Crystal	Space group	Case	measured	Theory	Remark	Result
beta-Ge3N4	P63/m	-	-	PET-MAD-S 1.6 (machine-learned potential)	-	mean atomic volume 12.3 Å³ per atom
2H-copper(I) gallium oxide	-	neutral antisite Ga on the Cu sublattice, supercell of 32 atoms	undoped CuGaO2 (delafossite): optical gap = 3.6 eV (direct absorption edge)	GGA-PBE	-	calculated max. energy gap near E$_{F}$ 0.708 eV; calculated electronic gap between occupied and empty levels 0.708 eV
Mg4GeSiO8	Ima2	-	-	GGA-PBE	-	lattice parameter a 5.819 Å; b-axis length 8.412 Å; lattice parameter c 11.72 Å
(100)-oriented ordered GaP$_{0.5}$As$_{0.5}$ surface	P-4m2	17.7 Å slab	-	PET-OMat-S (machine-learned potential)	-	specific surface energy 0.62 J/m^2
LaSc2GaO6	R3	-	-	PBE0	-	calculated band gap 7.02 eV
CaAs3	C2/m	-	-	TPSS	doubtful: it includes the strain energy of another functional's geometry	formation enthalpy -0.63 eV atom⁻¹
(010)-oriented TiPdSi$_{2}$ surface	Pmc2$_{1}$	4.8 Å slab	-	GGA-PBEsol	-	specific surface energy 1.45 J/m^2
VGe$_{2}$Sb	R3m	-	-	GGA-PBE	doubtful: it includes the strain energy of another functional's geometry	formation enthalpy 0.23 eV atom⁻¹
ordered Sc$_{0.75}$Al$_{0.25}$N	Pm-3m	neutral N vacancy (next to 6 Sc), pure-element reservoirs, 32-atom supercell	-	GGA-PBE	-	E$_{f}$ 3.79 eV
ordered Sn$_{0.5}$Si$_{0.125}$Ge$_{0.375}$	P3m1	In incorporated on the Sn sublattice (next to 3 Ge and 1 Sn), +3% biaxial strain in the (0001) plane (indexed on the ordered cell), 25% In doping	-	GGA-PBEsol	-	density of states N(E) averaged over approximately E$_{F}$ ± 0.4 eV 0.302 states/eV per atom
zabuyelite (dilithium carbonate)	-	(001) surface, 11.2 Å slab	-	GGA-PBE	doubtful: it includes the strain energy of another functional's geometry	specific surface energy 0.18 J/m^2
ordered HgS$_{0.5}$Se$_{0.5}$	P3m1	-	-	Stillinger-Weber (force field)	-	mean atomic volume 26.6 Å³ per atom
(110)-oriented lead monotelluride surface	Fm-3m	4.5 Å slab	-	DFT-LDA	-	average distance from each atom to its closest neighbor 2.982 Å; distance between the top and bottom atomic planes of the slab 2.349 Å; shortest interatomic distance 2.982 Å
ordered Ta$_{0.25}$Nb$_{0.75}$C	Pm-3m	neutral Nb vacancy, supercell of 32 atoms	-	GGA-PBE	doubtful: the k-mesh, or the interpolation on it, may be too coarse	density of states N(E) averaged over approximately E$_{F}$ ± 0.4 eV 0.334 states/eV per atom
Li$_{4}$Ge$_{4}$Ta$_{3}$NbO$_{20}$	Pm	-	-	GGA-PBE	-	average distance d$_{avg}$ from Nb to the 5 nearest atoms 1.963 Å; average distance d$_{avg}$ from Ta to the 5 nearest atoms 1.969 Å
(100)-oriented GaAlWO$_{6}$ surface	P-42$_{1}$m	9.2 Å slab	-	PBE0@PBE	-	calculated band gap 4.02 eV
MgZnO2	P-6m2	(11-20) surface, 3.5 Å film	-	HSE06@PBE	-	E$_{vac}$ − E$_{CBM}$ 3.03 eV
magnesium difluoride	P3$_{1}$21	O incorporated on the F sublattice, doped with 5.56% oxygen	-	GGA-PBEsol	-	net spin magnetization integrated over the cell 1 μ_B; largest single-site spin moment (m$_{max}$) 0.786 μ_B
Zr$_{2}$GeSiO$_{8}$	Cmm2	-	-	GGA-PBE	-	lattice parameter a 6.506 Å; b-axis length 6.554 Å; lattice parameter c 6.128 Å
Cd$_{8}$ZnHg$_{3}$S$_{2}$Se$_{10}$	P1	-	-	r²SCAN	-	hole effective mass (harmonic mean over directions) 0.207 m_0; ΔH$_{mix}$ relative to Cd$_{4}$Hg$_{2}$SSe$_{5}$ (Cm) and Cd$_{4}$Zn$_{2}$SSe$_{5}$ (Cm) -0.611 meV atom⁻¹
Si$_{2}$CGe	Pmm2	P incorporated on the Si sublattice (next to 4 Ge), doped with 12.5% phosphorus	-	revTPSS	-	density of states N(E) averaged over approximately E$_{F}$ ± 0.4 eV 0.208 states/eV per atom
MgZnTe2	P3m1	(11-20) surface, 4.5 Å film	-	HSE06@PBE	-	calculated band gap 3.52 eV
AgCdSb$_{3}$	I4mm	-	-	r2SCAN+SOC	doubtful: it includes the strain energy of another functional's geometry	formation enthalpy 0.19 eV atom⁻¹
(11-20)-oriented Al$_{2}$NP surface	P3m1	8.7 Å slab	-	GGA-PBE	-	ionization potential (IP) 5.07 eV
Be$_{2}$YTaSi$_{2}$	P-3m1	neutral Ta vacancy, pure-element reservoirs, 24-atom supercell	-	LAK	doubtful: it includes the strain energy of another functional's geometry	E$_{f}$ 2.81 eV
Pd$_{2}$Au$_{3}$Ag	C2/m	-	-	SevenNet-0 (machine-learned potential)	-	G$_{H}$ 22.22 GPa; Young's modulus E in the Hill approximation 63.11 GPa; Poisson's ratio (Voigt–Reuss–Hill average) 0.420; polycrystalline P-wave velocity 3.306 km s⁻¹; S-wave velocity of the polycrystalline material 1.229 km s⁻¹; Debye temperature derived from elastic moduli 161.1 K
In$_{2}$GaAl$_{2}$Sb$_{5}$	Cm	Pb incorporated on the Al sublattice (site 1 of 2), 1 of 6 replaced	-	r²SCAN	-	calculated electronic gap between occupied and empty levels 0.000 eV
(0001)-oriented hexagonal trisodium phosphide surface	P6$_{3}$/mmc	13.2 Å slab	-	GGA-PBEsol	-	calculated direct band gap 0.492 eV
HfSSe	P-3m1	-	-	DFT-LDA	doubtful: the gap is so narrow that the bands may be crossed or inverted	calculated band gap 0.08 eV
ilmenite lithium metaniobate	-	-	LiNbO3 (rhombohedral, R3c): formation enthalpy = -1342 kJ/mol (powder, 298 K, oxide melt solution calorimetry with thermochemical cycle)	r²SCAN	doubtful: it includes the strain energy of another functional's geometry	formation enthalpy -2.83 eV atom⁻¹
Mo$_{3}$SSe$_{3}$Te$_{2}$	Cm	two-dimensional crystal, 1 ML	-	HSE06@PBE	-	calculated direct band gap 1.920 eV
TaReSi4	C2/m	(100) surface, 7.9 Å film	-	vdW-DF2	doubtful: it includes the strain energy of another functional's geometry	specific surface energy 1.37 J/m^2